Q: What does HISS give for CaFeOS (P21) (under biaxial strain of -1.2% in the (100) plane)?
A: The calculated band gap is 4.1 eV.
Measurements on unstrained CaFeOS (polar hexagonal layered, CaZnOS type, P63mc) find a band gap of 1.43 eV (powder, diffuse reflectance UV-visible spectroscopy).

Task: estimate the DSH result for SbS2 (C2) (constrained to the AsS2 lattice).
Answer: calculated band gap 1.2 eV